laihunite (Fe<sub>3</sub>Si<sub>2</sub>O<sub>8</sub>)
functional: r²SCAN
largest on-site spin moment: 4.100 μB

La<sub>2</sub>FeAlO<sub>6</sub> in Fm-3m, cubic, under 7.5 GPa pressure
functional: r2SCAN+rVV10
largest on-site spin moment: 3.876 μB

Sr<sub>2</sub>CuWO<sub>6</sub> (strontium copper tungstate) in Fm-3m, cubic
functional: HSEsol
largest on-site spin moment: 0.761 μB
measured: Sr2CuWO6 (I4/m): ordered moment = 0.57 μB (for Cu, at 3 K, by neutron diffraction, on a powder)

LaGd<sub>3</sub>O<sub>6</sub> in Pm, monoclinic
functional: r²SCAN
largest on-site spin moment: 6.848 μB

CsCrBr<sub>3</sub> (caesium chromium tribromide) in C2/m, monoclinic
functional: GGA-PBE
largest on-site spin moment: 3.487 μB

K2B4MnO9 in C2
functional: r²SCAN
largest on-site spin moment: 2.880 μB

BaCo2As2O8 in R-3
functional: r²SCAN
largest on-site spin moment: 2.690 μB
measured: ordered moment = 2.9 μB (single crystal, for Co, 4.2 K, helimagnetic, moments in (001) plane, neutron diffraction)

RbYCr2O6 in P4/mmm, spins ferromagnetic
functional: HSE
largest on-site spin moment: 1.814 μB

Mg<sub>3</sub>FeSi<sub>2</sub>O<sub>8</sub> in Pmc2<sub>1</sub>, orthorhombic
functional: RPBE
largest on-site spin moment: 3.639 μB

Co2CrO5 in Cmcm
functional: r²SCAN
largest on-site spin moment: 2.440 μB

SrCrSbO<sub>4</sub> in Pnma, orthorhombic
functional: PBE+U
largest on-site spin moment: 2.880 μB

NbWV<sub>2</sub>O<sub>8</sub> in Imm2, orthorhombic
functional: GGA-PBEsol
remark: doubtful
largest on-site spin moment: 1.671 μB

Mn3SO6 in R-3
functional: GGA-PBE
remark: not the ground state
largest on-site spin moment: 4.442 μB

AgMnV2O6 in Cmcm
functional: PBE+U
largest on-site spin moment: 4.620 μB

NiPS3 in C2/m, +1.5% biaxial strain in the (001) plane, other dimensions held
functional: LDA
largest on-site spin moment: 1.047 μB
measured: unstrained NiPS3 (monoclinic layered honeycomb, C2/m): ordered moment = 1.05 μB (for Ni, quoted from earlier experiment)

Ca2TiVO6 in P4/mmm, at 3 GPa
functional: GGA-PBEsol
remark: doubtful
largest on-site spin moment: 0.306 μB

ordered NaMnAs<sub>0.5</sub>Sb<sub>0.5</sub> in P4mm, tetragonal, -1.5% (001) biaxial strain
functional: GGA-PBEsol
largest on-site spin moment: 3.387 μB
strain-induced change in total energy: 2.397 meV per atom
average in-plane stress (σ<sub>xx</sub> + σ<sub>yy</sub>)/2 (tensile > 0): -1.184 GPa

CsCoCrF<sub>6</sub> in C2/m, monoclinic
functional: PBE+U
largest on-site spin moment: 2.930 μB

K<sub>2</sub>Ni<sub>4</sub>Zn<sub>2</sub>O<sub>7</sub> in P4<sub>2</sub>/mnm, tetragonal
functional: r²SCAN
largest on-site spin moment: 1.630 μB

SrCdCr<sub>4</sub>O<sub>8</sub> in Immm, orthorhombic
functional: r²SCAN
largest on-site spin moment: 2.890 μB

Zr<sub>2</sub>Ni<sub>3</sub>Si<sub>4</sub> in Cmce, orthorhombic
functional: GGA-PBE
largest on-site spin moment: 0.000 μB

barium lanthanum ruthenium oxide Ba2LaRuO6 in C2/m
functional: LDA
largest on-site spin moment: 1.867 μB
measured: ordered moment = 1.96 μB (for Ru, give or take 0.1, by neutron diffraction)

LiV<sub>2</sub>O<sub>5</sub> in Pmmn, orthorhombic
functional: HSE03
largest on-site spin moment: 0.405 μB

K<sub>2</sub>CoC<sub>2</sub>O<sub>6</sub> in Fdd2, orthorhombic
functional: r²SCAN
largest on-site spin moment: 2.660 μB